First-principles data

* CaCu5-type LaCo5: DFT (PBEsol) density of states within about 0.2 eV of the Fermi energy 1.590 states/eV per atom, spin polarization near the Fermi level -79.38 %, highest spin magnetic moment among all atomic sites 1.439 Bohr magnetons; vs lab value: ordered moment 1.6 μB (for Co, 293 K, time-of-flight neutron powder diffraction)
* WMo3N4 (space group C2/m, no. 12), [010] axis strained uniaxially by -1.5%: DFT (r2SCAN) density of states within about 0.2 eV of the Fermi energy 0.426 states/eV per atom, strain energy Es 3.975 meV per atom, tension-positive uniaxial stress -8.103 GPa
* B2 MgAu (space group Pm-3m): DFT (PBEsol) density of states within about 0.2 eV of the Fermi energy 0.272 states/eV per atom, average electron speed at the Fermi level 13.03 10⁵ m/s
* NaBiNb2O6 (space group P4mm, no. 99), in the NaBiZr2O6 lattice: DFT (PBE) density of states within about 0.2 eV of the Fermi energy 0.534 states/eV per atom
* BaCaSi4 (space group P2/m, no. 10): DFT (PBE) density of states within about 0.2 eV of the Fermi energy 0.220 states/eV per atom
* MoGePt (space group I4mm): optB86b-vdW (remark: doubtful) density of states within about 0.2 eV of the Fermi energy 0.209 states/eV per atom
* AlSb, sheet: MS2 density of states within about 0.2 eV of the Fermi energy 0.478 states/eV per atom
* LaTiO3 (space group P3m1): DFT (PBE) density of states within about 0.2 eV of the Fermi energy 0.472 states/eV per atom, spin polarization near the Fermi level 96.77 %, highest spin magnetic moment among all atomic sites 0.867 Bohr magnetons; vs lab value: LaTiO3 (orthorhombic, Pnma): ordered moment 0.45 μB (for Ti, 10 K)
* IrCo2Ga3 (space group P4/mmm), at 3 GPa: DFT (PBE) density of states within about 0.2 eV of the Fermi energy 0.386 states/eV per atom, spin polarization near the Fermi level 28.99 %, highest spin magnetic moment among all atomic sites 0.334 Bohr magnetons
* Pt2GaAl2 (space group P3m1, no. 156), in the Ni2GaAl2 lattice: DFT (r2SCAN) density of states within about 0.2 eV of the Fermi energy 0.148 states/eV per atom
* Al2Cu (space group P-3m1), +4.5% biaxial strain in the (11-20) plane: DFT (LDA) density of states within about 0.2 eV of the Fermi energy 0.267 states/eV per atom, average electron speed at the Fermi level 10.52 10⁵ m/s
* RuFe (space group Pm-3m, no. 221): vdW-DF-cx density of states within about 0.2 eV of the Fermi energy 1.345 states/eV per atom, average electron speed at the Fermi level 3.865 10⁵ m/s, spin polarization near the Fermi level -17.44 %, highest spin magnetic moment among all atomic sites 2.493 Bohr magnetons
* 1T-PtSe2 (space group P-3m1): optB88-vdW (remark: doubtful: it relaxed to a cell whose proportions differ from the given one's by over 8%) density of states within about 0.2 eV of the Fermi energy 0.165 states/eV per atom
* BaYCu2O5 (space group P4/mmm, no. 123): DFT (PBE) density of states within about 0.2 eV of the Fermi energy 0.484 states/eV per atom
* Hf2TiNb2N5 (space group Immm): DFT (PBEsol) density of states within about 0.2 eV of the Fermi energy 0.434 states/eV per atom
* BiFeO3 (space group R3c, no. 161): DFT (LDA) (remark: not the ground state) density of states within about 0.2 eV of the Fermi energy 0.612 states/eV per atom, spin polarization near the Fermi level -64.68 %, highest spin magnetic moment among all atomic sites 2.688 Bohr magnetons; vs lab value: ordered moment 3.9 μB (for Fe, give or take 0.2, including the spin that spreads onto neighbouring oxygen, at 5 K, by inelastic neutron scattering, on a single crystal)